Computed values

According to MACE-MPA-0 (machine-learned potential), tetragonal Mo5Ti (P4/mmm) has a mean atomic volume of 16 Å^3/atom.
At the DFT (PBEsol) level, tetragonal palladium tetrafluoride (I4_1md) shows a mean atomic volume of 13 Å^3/atom. Measurements on PdF4 (Fdd2) find a volume of 12.57 Å³/atom (diffraction).
According to MACE-MPA-0 (machine-learned potential), CaCr2O4 (Fd-3m) has a mean atomic volume of 12 Å^3/atom. In experiments on CaCr2O4 (Pmmn), the volume is 11.79 Å³/atom (diffraction).
According to PET-MAD-S 1.6 (machine-learned potential), trigonal InB5N6 (P31m) has a mean atomic volume of 7 Å^3/atom.
According to DFT (PBE), Pb2ZrSnO6 (Pmm2) has a mean atomic volume of 15 Å^3/atom.
At the PBEsol+D3 level, trigonal InGaN2 (P3m1) shows a mean atomic volume of 13 Å^3/atom.
At the Stillinger-Weber (force field) level, cubic Zn4TeSe3 (P-43m) shows a mean atomic volume of 24 Å^3/atom.
According to MACE-MPA-0+D3(BJ) (machine-learned potential), orthorhombic Hf2CuLiSe5 (Cmcm) has a mean atomic volume of 21 Å^3/atom.
At the PET-MAD-S 1.6 (machine-learned potential) level, monoclinic InAlB4N6 (Cm) shows a mean atomic volume of 10 Å^3/atom.
At the MACE-MPA-0 (machine-learned potential) level, orthorhombic TiSi2O6 (C222) shows a mean atomic volume of 16 Å^3/atom.
According to DFT (PBEsol), trigonal WTaN2 (P3m1) has a mean atomic volume of 12 Å^3/atom.
At the MACE-MPA-0 (machine-learned potential) level, orthorhombic MoTi (Cmmm) shows a mean atomic volume of 16 Å^3/atom.
According to DFT (PBEsol), trigonal HgMnSeTe (P3m1) (remark: not the ground state) has a mean atomic volume of 30 Å^3/atom.
At the DFT (PBEsol) level, hexagonal CuNb (P6_3/mmc) shows a mean atomic volume of 16 Å^3/atom.
At the DFT (PBE) level, Fe2PdPt5 (Fmmm) shows a mean atomic volume of 15 Å^3/atom.
According to DFT (PBEsol), orthorhombic Ti2ZrHfSr4O12 (Pmm2) has a mean atomic volume of 13 Å^3/atom.